First-principles data

Calculations on ordered AlP0.5As0.5 in P-4m2 (+4.5% biaxial strain parallel to (001), zero out-of-plane strain) with PBE yield a computed minimum vertical band gap of 1.371 eV.
With PBEsol, we obtain for ordered Ga0.5Al0.5N in P3m1 (+2.4% (0001) biaxial strain) a computed minimum vertical band gap of 2.507 eV.
With LDA (VWN), we obtain for MgGeO2 in R-3m a computed minimum vertical band gap of 1.444 eV.
With GW (G0W0 from PBE), we obtain for zinc blende AlP in F-43m (+1.5% (001) biaxial strain) a computed minimum vertical band gap of 3.973 eV. Measurements on unstrained AlP (zincblende, F-43m) find a smallest direct gap of 3.62 eV (298 K).
Calculations on alpha-quartz SiO2 with PBE yield a computed minimum vertical band gap of 6.001 eV. Experiment gives SiO2 (P42/mnm) an optical gap of 8.75 eV (single crystal, 290 K, optical absorption threshold).
Calculations on layered LiRhO2 (+1.6% axial strain in the [11-20] direction) with PW91 yield a computed minimum vertical band gap of 1.337 eV.
With GW (G0W0 from PBE), we obtain for B2NP in P3m1 (+1.6% uniaxial strain along [1-100]) a computed minimum vertical band gap of 1.699 eV.
With r²SCAN, we obtain for BeO in P42/mnm (+1.5% shear strain between [100] and [001]) a computed minimum vertical band gap of 8.073 eV. Experimentally, unstrained BeO (P63mc) has a band gap of 10.6 eV.